First-principles data

As4 Sr3 Zn2 (C2/m, monoclinic) by r2SCAN+rVV10 => calculated electronic band gap 0.00 eV
type-I clathrate Sn (Pm$\bar{3}$n, cubic), tin-119 Mössbauer spectra by DFT-r2SCAN => mean IS (vs. CaSnO$_{3}$ or SnO$_{2}$) 1.99 mm/s
ordered CaGa$_{0.75}$Al$_{0.25}$ (Pmm2, orthorhombic) by DFT-r2SCAN => elastic constant C$_{44}$ 42.1 GPa, elastic constant C$_{55}$ 24.2 GPa, elastic constant C$_{66}$ 42.9 GPa
Tb7NiI12 (R-3) by r2SCAN+rVV10 => electron occupation of the 5d subshell per terbium atom 2.1, electron occupation of the 3d subshell per nickel atom 8.6, centroid of the occupied Ni 3d PDOS (E$_{VBM}$ = 0) -2.67 eV, electron occupation of the 5p subshell per iodine atom 5.3, centroid of the occupied I 5p PDOS (E$_{VBM}$ = 0) -4.42 eV
Eu1 O6 Ra1 Zr2 (P4/mmm, tetragonal) by DFT-HSE06 => calculated E$_{g}$^dir 2.34 eV
SrCaSn (F-43m) by DFT-r2SCAN => V/N 39.3 A^3/atom [experiment: SrCaSn (Pnma): volume = 35.12 Å³/atom (diffraction)]
Bi2 Li8 O10 Pd1 (C2/m, monoclinic) by r2SCAN shifted to the HSE06 gap => refractive index at 589 nm for light polarized along b 2.08, index of refraction at 18° to the a-axis for a wavelength of 589 nm 2.12, principal refractive index at 589 nm (axis inclined 34° to c) 2.36
Cr1 Mo1 V6 (Cmmm, orthorhombic) by DFT-r2SCAN => shortest V–Cr distance 2.55 Å, shortest V–Mo distance 2.56 Å, nearest-neighbour V–V distance 2.56 Å